DFT results

| Formula | Symmetry | Case | experiment | Method | Remark | Result |
|---|---|---|---|---|---|---|
| Cd4ZnHgSe5Te | Cm | -1.5% uniaxial strain along [001] | - | hybrid DFT (HSE06) | - | volume per atom 28.9 Å^3/atom |
| C14 TaCo2 | P6_3/mmc, No. 194 | under biaxial strain of +0.5% in the (0001) plane | unstrained TaCo2 (Fd-3m): volume = 12.59 Å³/atom (diffraction) | DFT-PBEsol | - | volume per atom 12.3 Å^3/atom |
| orthorhombic InSb | Cmcm, No. 63 | (100) in-plane biaxial strain of +2%, no out-of-plane cell relaxation | - | MS-PBEl | - | N(E) within ~0.4 eV of E_F 0.409 states/eV per atom; E(ε) − E(0) 7.577 meV/atom; mean biaxial stress (tension positive) 1.852 GPa |
| hexagonal Pt2MoS4Se2 | P-6m2, No. 187 | - | - | DFT (r2SCAN) | - | calculated band-gap energy 0.00 eV |
| hexagonal CoGeSi | P6_3/mmc, No. 194 | - | - | DFT (LDA) | - | N(E) within ~0.2 eV of E_F 0.575 states/eV per atom |
| cubic EuPd3B | Pm-3m, No. 221 | - | - | EV93 | - | net spin moment 1.35 μ_B/atom |
| Ag4Pt | R-3m | - | - | DFT-PBEsol | - | theoretical density 12.88 g/cc; mean NN distance 2.817 Å; lattice constant a 2.817 Å; unit cell dimension c 35.24 Å; avg. NN distance at the Pt site (12 neighbors) 2.826 Å |
| CrIBr2 | C2 | spins ferromagnetic | - | HSE12 | - | calculated band-gap energy 2.56 eV |
| rhombohedral Ga7AlP4Bi4 | R3m, No. 160 | - | - | SevenNet-l3i5 (machine-learned potential) | - | lowest zone-centre optic mode frequency (negative when imaginary) 19.75 cm^-1 |
| orthorhombic Ba4AgAuO6 | Cmcm, No. 63 | - | - | MS1 | - | calculated band-gap energy 2.13 eV |
| rhombohedral CAl4Cl6O | R3m, No. 160 | - | - | MS1 | doubtful | reciprocal of the direction-averaged inverse hole effective mass 1.502 m0 |
| Ni2AgPt4 | Imm2 | - | - | PET-OMat-S (machine-learned potential) | - | lowest zone-centre optic mode frequency (negative when imaginary) 40.61 cm^-1 |
| C6H4F4Br2N2 | P-1 | - | - | DFT (LDA) | doubtful | conduction-band effective mass 4.53 m0 |
| tetragonal Ba3Mn2S6 | I4/mmm, No. 139 | spins antiparallel between neighbouring (100) planes | - | DFT-PBEsol | - | theoretical density 4.479 g/cc; mean NN distance 2.536 Å |
| monoclinic Mn3WO8 | P2, No. 3 | - | - | r²SCAN-L | not the ground state; doubtful: the average over energy may be far from the value at the Fermi level itself, and can even change the other way | N(E) within ~0.4 eV of E_F 0.252 states/eV per atom |
| tetragonal CdTaNi2 | P4/mmm, No. 123 | - | - | HSEsol | - | calculated band-gap energy 0.00 eV |
| orthorhombic I | - | - | band gap = 1.3 eV | evGW0@r²SCAN | - | calculated band-gap energy 2.55 eV |
| monoclinic Mg4NiPtS8 | C2/m, No. 12 | +0.8% uniaxial strain parallel to [100] | - | PBEsol+DMFT | - | calculated band-gap energy 0.00 eV |
| rock-salt YN | Fm-3m, No. 225 | under biaxial strain of -1.5% in the (111) plane | - | BEEF-vdW | - | E(ε) − E(0) 7.887 meV/atom; mean biaxial stress (tension positive) -5.716 GPa |
| orthorhombic BaCaHg2Bi4 | Imma, No. 74 | - | - | DFT-PBEsol | - | volume per atom 29.4 Å^3/atom |
| tetragonal Fe4CoGa5 | P4/mmm, No. 123 | - | - | DFT-PBEsol | - | volume per atom 11.6 Å^3/atom |
| orthorhombic BaSr3Zr4O12 | Amm2, No. 38 | - | - | hybrid DFT (HSE06) | - | calculated band-gap energy 4.96 eV |
| monoclinic CdZn2HgSe3Te | Cm, No. 8 | ordered Cm structure with 67% unlike-atom pairs | - | PET-OMat-S (machine-learned potential) | - | volume per atom 28.3 Å^3/atom |
| monoclinic RbVP2O8 | C2/m, No. 12 | - | - | AM05 | - | formation enthalpy -2.23 eV/atom |
| Ba5SSe4 | Immm | - | - | DFT-PBEsol | - | volume per atom 34.6 Å^3/atom |
| tetragonal KLaBr4 | P4/mmm, No. 123 | - | - | LDA+SOC | - | volume per atom 31.3 Å^3/atom |
| BaSrRh2O6 | P3m1 | +1.2% biaxial strain in the (0001) plane | - | r²SCAN-L | - | N(E) within ~0.2 eV of E_F 0.616 states/eV per atom; E(ε) − E(0) 1.451 meV/atom; mean biaxial stress (tension positive) 1.818 GPa |
| tetragonal CoPt2Ni | P4/mmm, No. 123 | - | - | DFT (LDA) | - | N(E) within ~0.2 eV of E_F 1.245 states/eV per atom; Fermi velocity averaged over the Fermi surface 3.245 10⁵ m/s; spin polarization P close to the Fermi level -39.67 %; max. atomic spin moment m_s 1.785 μB |
| rhombohedral CoPdSi4 | R-3m, No. 166 | - | - | DFT (r2SCAN) | - | volume per atom 14.0 Å^3/atom |
| Hf2VSe6 | C2/m | - | - | DFT (LDA) | - | net spin moment 0.13 μ_B/atom |
| monoclinic BaClI | C2/m, No. 12 | - | - | vdW-DF2 | - | calculated band-gap energy 3.99 eV |
| MnFeSe2 | P-4m2 | +3% uniaxial strain along [001] | - | r²SCAN+rVV10 | - | N(E) within ~0.2 eV of E_F 0.472 states/eV per atom; Fermi velocity averaged over the Fermi surface 3.563 10⁵ m/s; spin polarization P close to the Fermi level 0.14 %; max. atomic spin moment m_s 2.778 μB |